Calculated properties

With PBEsol+DMFT, we obtain for A15 SnMo3 ((110) plane strained biaxially by -1.6%) a largest lasting moment of a d shell in the paramagnet of 0.038 μB, a largest instantaneous moment of a d shell of 1.762 μB and a mass enhancement of the quasiparticles of 1.115. With PET-OMat-S (machine-learned potential), we obtain for Pd2In3 (space group P-3m1) a lowest optical phonon at the zone centre (negative if imaginary) of 76.53 cm⁻¹. With DFT-LDA, we obtain for Sc2Zn2AsSbO2 (space group P4mm) (remark: doubtful: it includes the strain energy of another functional's geometry) a formation energy of -1.75 eV/atom. With mBEEF, we obtain for cubic Au4SrSb (space group F-43m, No. 216) a formation energy of -0.47 eV/atom. With r²SCAN+D3(BJ), we obtain for trigonal AlGa2InAs4 (space group P3m1, No. 156) a formation energy of -0.43 eV/atom. With MACE-MPA-0 (machine-learned potential), we obtain for tetragonal GaLaLi2O4 (space group I-42m, No. 121) a volume of 11.9 Å³/atom. With PET-OMAD-S (machine-learned potential), we obtain for Al2GaN3 (space group P-3m1) a volume of 8.7 Å³/atom. Calculations on tetragonal Rh4TiZn3 (space group P4/mmm, No. 123) (cell parameters taken from Al3TiRh4) with GGA-PBEsol (remark: without LO-TO splitting) yield a highest zone-center phonon of 270 cm-1. With SCAN+rVV10, we obtain for HfSn2S2Se4 (space group P3m1) a hole mass (harmonic mean over directions) of 0.602 m_e. With r2SCAN meta-GGA, we obtain for tetragonal Pd7Ti (space group I4/mmm, No. 139) ((100) plane strained biaxially by +1.2%) a calculated band gap of 0.00 eV. With TASK, we obtain for monoclinic AsSeCl (space group P21/m, No. 11) an electron effective mass of 0.62 m_e. Calculations on C54 Al2Ru ((001) plane strained biaxially by -1%) with HSE06 hybrid DFT yield a calculated smallest direct gap of 1.766 eV, an energy relative to the unstrained cell of 3.427 meV/atom and a mean in-plane stress, positive in tension of -4.115 GPa. Calculations on cubic PdYAs (space group F-43m, No. 216) with DFT-LDA (remark: without LO-TO splitting) yield a highest zone-center phonon of 196 cm-1. With DFT-LDA, we obtain for orthorhombic LiNaTe (space group Pnma, No. 62) a volume of 22.9 Å³/atom. When LiNaTe (Pnma) is measured, the volume is 25.07 Å³/atom (diffraction). Calculations on orthorhombic PdNiVTi5 (space group Pmm2, No. 25) with rMS-RPBEl yield a density of states within about 0.2 eV of the Fermi level of 1.111 states/eV per atom. Calculations on zinc-blende cadmium monosulfide (space group F-43m, No. 216) with DFT-LDA (remark: without LO-TO splitting) yield a highest zone-center phonon of 246 cm-1. Experimentally, CdS (F-43m) has a highest zone-centre phonon of 246 cm⁻¹ (film, 4.1 nm, 100 K, in situ resonant Raman). Calculations on monoclinic AlCa2F8 (space group C2/m, No. 12) with MVS yield a density of states within about 0.4 eV of the Fermi level of 1.071 states/eV per atom. With GGA-PBEsol, we obtain for tetragonal Mg4RbAs3 (space group P4/mmm, No. 123) (remark: without LO-TO splitting) a highest zone-center phonon of 309 cm-1. Calculations on tetragonal AlGa2P3 (space group I-4m2, No. 119) (at 1.5 GPa) with r2SCAN meta-GGA (remark: without LO-TO splitting) yield a highest zone-center phonon of 462 cm-1. Calculations on ellisite (Tl3AsS3) with PBE0 yield a calculated smallest direct gap of 2.323 eV. With GGA-PBEsol, we obtain for triclinic GaPS2Se2 (space group P1, No. 1) a shear modulus (Hill average) of 15.41 GPa, a Young's modulus (Hill average) of 37.70 GPa, a Poisson's ratio (Hill average) of 0.223, a longitudinal speed of sound in a polycrystal of 3.388 km/s and a transverse speed of sound in a polycrystal of 2.023 km/s. With GGA-PBEsol, we obtain for orthorhombic ZnAsS (space group Pmn21, No. 31) a longitudinal speed of sound in a polycrystal of 4.610 km/s, a transverse speed of sound in a polycrystal of 2.341 km/s and an elastic Debye temperature of 296.6 K. Calculations on rhombohedral LuNaPoTe (space group R3m, No. 160) (superlattice period 1 + 1) with r2SCAN meta-GGA yield a hole mass (harmonic mean over directions) of 0.282 m_e and a highest zone-centre vibration of the computed cell of 153.9 cm⁻¹. With r2SCAN meta-GGA, we obtain for cubic AlCoIrTi (space group F-43m, No. 216) (at 16 GPa) a lowest optical phonon at the zone centre (negative if imaginary) of 219.5 cm⁻¹.